Within r2SCAN+rVV10, a nanosheet of rhombohedral Al2TeSe (R3m, no. 160) (layer count 2) (remark: doubtful) is found to have an electron effective mass m* of 0.46 m_e. Within r2SCAN+D3(BJ)-ATM, Sb_Te in trigonal PtSTe (P-3m1, no. 164) (1 out of 8) is found to have a D(E) averaged from about 0.4 eV below to about 0.4 eV above E_F of 0.399 states/eV per atom. L11 CuNi (10-10) (R-3m, no. 166) (4.3 Å thick film) was studied in GGA-PBEsol, where its net spin moment equals 0.22 μB per atom. Within PBE+D3(BJ), monoclinic LiBiCl4 (lithium bismuth chloride) (C2/m, no. 12) is found to have an average spacing between adjacent layers of 5.890 Å. Within GGA-PBEsol, the (11-20) facet of rhombohedral AgInTe2 (silver indium telluride) (R3m, no. 160) (9.2 Å thick film) is found to have a surface formation energy of 0.22 J/m². The (110) facet of sphalerite (ZnS) (17.0 Å thick film) was studied in Stillinger-Weber (force field), where its surface formation energy equals 1.19 J/m². Within LDA, a nanosheet of monoclinic Sn3GeO4 (P21, no. 4) (layer count 2) is found to have a calculated bandgap energy of 1.71 eV. Cd_Li (site 1 of 2) in tetragonal Li4NaF5 (lithium sodium fluoride) (I4/mmm, no. 139) (1 out of 20) was studied in LDA (remark: doubtful: a missing or small moment may come from starting with too little spin, or none), where its calculated widest DOS gap near the Fermi level E_F equals 5.121 eV and its calculated energy gap between occupied and unoccupied states equals 0.000 eV. Within GGA-PBEsol, rocksalt PbTe (Fm-3m, no. 225) is found to have a unit cell dimension a of 6.433 Å. Measurements on it find a = 6.461 Å (single crystal, undoped). The (110) facet of tetragonal TaP (tantalum phosphide) (I41md, no. 109) (8.3 Å thick film) was studied in r²SCAN, where its surface formation energy equals 2.39 J/m². Within B3LYP+D3(BJ), Si2N2O (Cmc21) is found to have a calculated bandgap energy of 6.77 eV. A neutral Zn vacancy in LiZnNbO4 (P4122) (28-atom cell, from the pure elements) was studied in GGA-PBEsol, where its E_f equals 6.38 eV. Within MS2, the (110) facet of tetragonal CaCrO4 (calcium chromium oxide) (I41/amd, no. 141) (5.2 Å thick film) (remark: doubtful) is found to have an ionization potential (IP) of 7.64 eV. The (11-20) facet of hexagonal VSe (vanadium selenide) (P63/mmc, no. 194) (3.6 Å thick film) was studied in r2SCAN+rVV10 (remark: not the ground state; doubtful), where its work function equals 4.40 eV. B_Si in orthorhombic SnSiO4 (Cmmm, no. 65) (1 out of 4) was studied in MACE-MPA-0 (machine-learned potential), where its energy of substitution equals 3.46 eV. Within PW91, a thin film exposing the (001) face of intermetallic CoAl5 (approx. thickness: 13 Å, orientation: {111} (parent cubic basis), substitution: Ga for outermost Al) is found to have a D(E) averaged from about 0.2 eV below to about 0.2 eV above E_F of 0.472 states/eV per atom. Within LDA, δ-WN (11-20) (10.0 Å thick film) is found to have a work function of 4.79 eV. In the lab, WN (phase not stated) shows a work function of 5 eV. In2PSb (P-4m2) was studied in GGA-PBEsol, where its calculated energy gap between occupied and unoccupied states equals 0.000 eV. InGa2As3 (Imm2) was studied in PBEsol+D3(BJ), where its calculated energy gap between occupied and unoccupied states equals 0.085 eV. Within GW (G0W0 from PBEsol), orthorhombic AlInPAs (Pmm2, no. 25) is found to have a calculated bandgap energy of 1.54 eV. Si_W^{×} in orthorhombic WTi3Si4 (tungsten titanium silicide) (Pmm2, no. 25) (32-atom supercell) was studied in GGA-PBE, where its average outward relaxation of the first-neighbor shell around the defect equals -0.003 Å and its maximum host-atom displacement equals 0.138 Å. NaCl-type SrS was studied in LDA, where its calculated bandgap energy equals 2.21 eV. Measurements on SrS (Fm-3m) find a band gap of 4.32 eV (an indirect gap, at an unstated temperature). orthorhombic Mo2C (010) (9.1 Å thick film) was studied in GGA-PBEsol, where its D(E) averaged from about 0.2 eV below to about 0.2 eV above E_F equals 0.708 states/eV per atom. Within HSE, Sb_Se (site 1 of 3) in triclinic Sn4S5Se3 (P1, no. 1) (1 out of 6) (remark: doubtful: the step to a band edge, which was taken from another method's bands, may not hold here) is found to have a calculated energy gap between occupied and unoccupied states of 0.000 eV. Within HSE06@PBE, monoclinic Mg3Zn5Te8 (magnesium zinc telluride) (Cm, no. 8) is found to have a calculated bandgap energy of 2.16 eV. monoclinic intermetallic Fe8CoNi7 (P2/m, no. 10) was studied in GGA-PBE, where its D(E) averaged from about 0.4 eV below to about 0.4 eV above E_F equals 0.775 states/eV per atom, its spin polarization near the Fermi level equals -37.15 % and its largest local magnetic moment (spin contribution) equals 2.729 μ_B. orthorhombic Sn3Ge2Pb (010) (Imm2, no. 44) (13.4 Å thick film) was studied in PET-OMAD-S (machine-learned potential), where its surface formation energy equals 0.72 J/m². tetragonal intermetallic WMo (P4/mmm, no. 123) was studied in GGA-PBE, where its cell volume per atom equals 16.0 Å³ per atom. Within GGA-PBE, Cl_O (site 1 of 4) in monoclinic LaYTa2O8 (lanthanum yttrium tantalum oxide) (P2, no. 3) (12.5% Cl doping) is found to have a net magnetic moment of the simulation cell (spin only) of 1 μ_B. A nanosheet of rhombohedral WO2 (tungsten oxide) (R3m, no. 160) (layer count 2) was studied in PBE+D3(BJ), where its energy of cleavage equals 0.50 J/m². hexagonal intermetallic Pt3In2 (0001) (P63/mmc, no. 194) (20.6 Å thick film) was studied in PW91 (remark: doubtful), where its D(E) averaged from about 0.2 eV below to about 0.2 eV above E_F equals 0.317 states/eV per atom. Within r2SCAN+rVV10, the (100) facet of tetragonal KAlF4 (potassium aluminum fluoride) (I-4m2, no. 119) (14.6 Å thick film) is found to have a CBM depth below vacuum of 2.07 eV.